First-principles data

[HSE06@PBE] Ag2TaNbO6 (#148), -1% uniaxial strain parallel to [0001]: theoretical VBM–CBM gap = 3.4 eV
[HSE] KScZr2O6 (#38): theoretical VBM–CBM gap = 5.1 eV
[GLLB-SC] CaCdHg6S8 (P-42m), at 4 GPa: theoretical VBM–CBM gap = 1.1 eV
[revPBE+D3(BJ)] PbZnSe2 (R-3m), -1.2% biaxial strain in the (0001) plane: theoretical VBM–CBM gap = 0.0 eV
[GGA-PBEsol] RuMn3Se8 (#148): theoretical VBM–CBM gap = 0.0 eV
[GGA-PBE] BiCl3, sheet, on the lattice of YCl3: theoretical VBM–CBM gap = 3.4 eV
[HSE06@PBE] PbSeO4 (#15): theoretical VBM–CBM gap = 4.7 eV; vs measured: PbSeO4 (P21/c): band gap 4.3 eV (powder, diffuse reflectance)
[r²SCAN] ZrPtSiP (#129): theoretical VBM–CBM gap = 0.0 eV
[PBE+D3(BJ)] CuO (#131), under biaxial strain of +3% in the (001) plane, other dimensions fixed: theoretical VBM–CBM gap = 0.0 eV
[GW (G0W0@PBE)] ordered WS0.5Se1.5 (#156): theoretical VBM–CBM gap = 1.1 eV
[HSE] SiSn (P63/mmc): theoretical VBM–CBM gap = 0.8 eV
[GGA-PBE] Ru2Cu (#225), fixed Al2Cu cell: theoretical VBM–CBM gap = 0.0 eV
[HSE06@PBE] Cs2RbInF6 (#225): theoretical VBM–CBM gap = 7.3 eV
[GGA-PBEsol] WSSe, sheet: theoretical VBM–CBM gap = 1.8 eV
[GGA-PBE] PbSiGe2 (P3m1), +3% biaxial strain in the (0001) plane, other dimensions held: theoretical VBM–CBM gap = 0.0 eV
[GW (G0W0@PBE)] Ga5InN6 (#10): theoretical VBM–CBM gap = 1.1 eV
[GGA-PBE] B2 TiCu (Pm-3m), started as P4/mmm: theoretical VBM–CBM gap = 0.0 eV
[HSE] Mg2SSe (P3m1): theoretical VBM–CBM gap = 3.9 eV
[HSE] In2Al2P3As (#160): theoretical VBM–CBM gap = 1.5 eV
[HSE] MnS (Cmc21): theoretical VBM–CBM gap = 3.5 eV
[HSE] paraelectric LiNbO3 (R-3c): theoretical VBM–CBM gap = 3.8 eV; vs measured: LiNbO3 (trigonal, R3c): band gap 4.0 eV
[GGA-PBEsol] PtCoSi (#6): theoretical VBM–CBM gap = 0.0 eV
[GLLB-SC] Mg3SeTe2 (#44), +3% uniaxial deformation along [100], cell otherwise fixed: theoretical VBM–CBM gap = 4.2 eV
[HSE] wurtzite MgS (#186): theoretical VBM–CBM gap = 4.5 eV